Computed values

DFT-PBEsol predicts that the (100) surface of SrTa4C4 (space group I4/m) has a surface formation energy of 2.37 J m⁻². hybrid DFT (HSE06) predicts that wurtzite BeO has a computed lowest direct bandgap of 9.58 eV. When BeO (P63mc) is measured, the band gap is 10.6 eV (wurtzite). DFT (r2SCAN) predicts that TiTa3Ni2 (space group Fmm2) has a bulk modulus B of 211 GPa. r²SCAN+D4 predicts that the (10-14) surface of Ra2P (space group R-3m) has a surface formation energy of 0.32 J m⁻². the study of a defect (r²SCAN, against HSE06's band edges, with one trapped carrier's self-interaction removed) predicts that Cl in an interstitial position in Ruddlesden-Popper Ba2SnO4 (space group I4/mmm) has a mid-gap defect formation energy in the most favourable chemical-potential limit of 4.32 eV. hybrid DFT (HSE06) gives CuV2O6 (space group P21/c) a computed bandgap energy of 3.58 eV. r²SCANh predicts that Cd31Be7Ga2S40 (space group P1) has a computed energy gap including spin-orbit interaction of 0.87 eV, a density of 4.53 g/cc and an energy relative to competing phases of 50 meV atom⁻¹. r²SCAN+rVV10 predicts that TiSb2 (space group Pnnm) has an E_f of -0.41 eV per atom.